First-principles data

When Cd2ScPd3 (P4/mmm, #123) is calculated with DFT-PBEsol, the atomic volume is 16.8 Å^3/atom.

We ran DFT-HSE06 on Hg2Cd4S3Se3 (P3m1, #156) and found that its atomic volume is 27.4 Å^3/atom.

When Cd5MgSe4Te2 (P3m1) (-0.8% uniaxial strain along [11-20]) is calculated with DFT-HSE06, the atomic volume is 30.5 Å^3/atom.

We ran DFT-r2SCAN on WIr4 (I4/m) and found that its atomic volume is 14.5 Å^3/atom.

Measurements on Bi2Te3 (R-3m) find a volume of 33.87 Å³/atom (diffraction). We ran DFT-r2SCAN on Bi2Te3 (P21/m) and found that its atomic volume is 37.7 Å^3/atom.

When NiMnSb2O8 (Cmmm) is calculated with PET-OMat-S (machine-learned potential), the atomic volume is 11.1 Å^3/atom.

We ran SevenNet-0+D3(BJ) (machine-learned potential) on Bi8Te3 (R-3m, #166) (-1% uniaxial deformation along [0001]) and found that its atomic volume is 34.0 Å^3/atom.

When ordered Hg0.25Zn0.75Se (I-42m, #121) is calculated with DFT-PBEsol, the atomic volume is 23.9 Å^3/atom.

We ran DFT-r2SCAN on Rb2I3BrF2 (Amm2) (Amm2 order with 0% unlike pairs) and found that its atomic volume is 34.4 Å^3/atom.

Experiment gives unstrained BaMg2Si2O7 (C2/c) a volume of 13.19 Å³/atom (diffraction). We ran r2SCAN+D3(BJ)-ATM+SOC on BaMg2Si2O7 (C2/c, #15) (-1% uniaxial deformation along [100]) and found that its atomic volume is 12.9 Å^3/atom.

We ran SevenNet-l3i5 (machine-learned potential) on Zn3Mg3Se2Te4 (Cm, #8) and found that its atomic volume is 29.7 Å^3/atom.

We ran PET-OMat-S (machine-learned potential) on Ba4Rh2AgAuN2 (I4/mmm, #139) and found that its atomic volume is 25.9 Å^3/atom.

When Cd4SSe3 (P4/mmm) is calculated with DFT-PBEsol, the atomic volume is 21.8 Å^3/atom.

We ran r2SCAN+rVV10 on TiNbRu2Co2 (Imm2) and found that its atomic volume is 13.6 Å^3/atom.

When SrMg2Ir4Si4 (I-42m, #121) (pressurized to 2.5 GPa) is calculated with DFT-PBEsol, the atomic volume is 17.5 Å^3/atom.

We ran DFT-HSE06 on Cs2MgGeS4 (I-42m, #121) and found that its atomic volume is 29.4 Å^3/atom.

When PbCdSTe (R3m, #160) is calculated with DFT-PBEsol, the atomic volume is 26.2 Å^3/atom.

We ran PET-MAD-S 1.6 (machine-learned potential) on Zr3Co4Si4 (Immm, #71) (-2.4% isotropic strain within the (001) plane) and found that its atomic volume is 13.4 Å^3/atom.

We ran r2SCAN+D3(BJ) on TiPt2S5Se (Cm, #8) and found that its atomic volume is 19.4 Å^3/atom.

We ran PET-OMAD-S (machine-learned potential) on NiCuAl2 (P4/mmm) (+2% biaxial strain in the (001) plane) and found that its atomic volume is 12.4 Å^3/atom.

We ran DFT-r2SCAN on NbPd2CoSi4 (Pm, #6) and found that its atomic volume is 14.0 Å^3/atom.

When SiTe (Imma, #74) is calculated with DFT (LDA), the atomic volume is 29.9 Å^3/atom.

Measurements on unstrained C13H12N2O2 (P-1) find a volume of 10.06 Å³/atom (298 K, diffraction). When C13H12N2O2 (P-1, #2) (+2.4% isotropic strain within the (001) plane) is calculated with r2SCAN+D4, the atomic volume is 9.6 Å^3/atom.

We ran HISS on Ni5AuIn2 (I4/mmm, #139) (remark: doubtful) and found that its atomic volume is 14.9 Å^3/atom.